DFT results

Compound	Symmetry	System	Method	Remark	Result	lab value
Au2Cu2In	C2/m, monoclinic	-	r2SCAN	-	resistivity at 300 K 7.9 μΩ cm	-
SrCaMgPSb	Cmc21, orthorhombic	-	OFR2	-	hole mass (harmonic mean over directions) 0.513 m_e	-
Cu2CoSiS4	Pc, monoclinic	-	r²SCAN+rVV10	not the ground state	volume 17.4 Å³/atom	Cu2CoSiS4 (I-42m): volume = 17.87 Å³/atom (diffraction)
Ga2Al2As3Sb	Amm2, orthorhombic	-	MVS	-	electron effective mass 0.16 m_e	-
VF5	P4/n, tetragonal	-	HSE06+D3	-	calculated smallest direct gap 5.353 eV	-
Ba2SnPbO6	C2/m	+2% uniaxial strain along [100]	PBEsol+D3(BJ)	-	volume 15.0 Å³/atom	-
B2 KH	-	(001) plane strained biaxially by +2.4%	LDA	-	volume 17.9 Å³/atom	unstrained KH (Fm-3m): volume = 23.15 Å³/atom (diffraction)
Zn2ScIn3O8	R-3m, rhombohedral	-	r2SCAN	-	electron effective mass 0.26 m_e	-
Rh5Cd	P4/mmm, tetragonal	-	r²SCAN+rVV10	-	volume 14.4 Å³/atom	-
NiMn	R-3m, rhombohedral	-	PET-OMat-S (machine-learned potential)	-	lowest optical phonon at the zone centre (negative if imaginary) 111.6 cm⁻¹	-
Sr5CaAg4Li2	C2/m, monoclinic	-	PET-OMat-S (machine-learned potential)	-	volume 31.4 Å³/atom	-
Na2LaTlI6	R3, rhombohedral	-	PET-OMAD-S (machine-learned potential)	-	lowest optical phonon at the zone centre (negative if imaginary) 17.94 cm⁻¹	-
Sn4Ge3Pb3	R3m, rhombohedral	-	r2SCAN	-	formation energy 0.13 eV/atom	-
ScTiRuFe	F-43m, cubic	-	AM05+SOC	-	density of states within about 0.2 eV of the Fermi level 0.877 states/eV per atom; largest spin moment on one atom 0.418 μB; largest orbital moment on one atom, in size 0.029 μB	-
MgZn2Al2O6	R3m, rhombohedral	-	PBEsol+U	-	hole mass (harmonic mean over directions) 3.338 m_e	-
ZrAgInSn	Pmmm	-	vdW-DF-cx	-	volume 20.5 Å³/atom	-
Ga4C3	R-3m, rhombohedral	-	r2SCAN	-	electron effective mass 0.21 m_e	-
LiHfIrSn	F-43m	-	AM05	-	bulk modulus 159 GPa	-
Li2O	P42/mnm, tetragonal	(110) plane strained biaxially by -2.4%	PBEsol	without LO-TO splitting	highest zone-center phonon 743 cm-1	unstrained Li2O (antifluorite, Fm-3m): highest zone-centre phonon = 520 cm⁻¹ (powder, Raman spectroscopy)
NbCoRuSi2	I-4m2, tetragonal	using the NbCoNiSi2 cell parameters	PBEsol	without LO-TO splitting	highest zone-center phonon 604 cm-1	-
In3Al3NP5	P3m1, trigonal	under 1.5 GPa	HISS	-	calculated smallest direct gap 0.680 eV	-
GaSeCl	P21/m, monoclinic	-	DD-PBE0	-	calculated smallest direct gap 4.144 eV	-
La2PdSi3	Pmm2	-	PET-MAD-S 1.6 (machine-learned potential)	without LO-TO splitting	highest zone-center phonon 379 cm-1	-
ZnSm2Y	P4mm, tetragonal	-	PBEsol	-	density 6.729 g/cm³; mean distance to the nearest neighbour 3.184 Å; lattice constant a 3.591 Å; lattice constant c 8.709 Å; mean distance from the Zn site to its 12 nearest neighbours 3.245 Å	-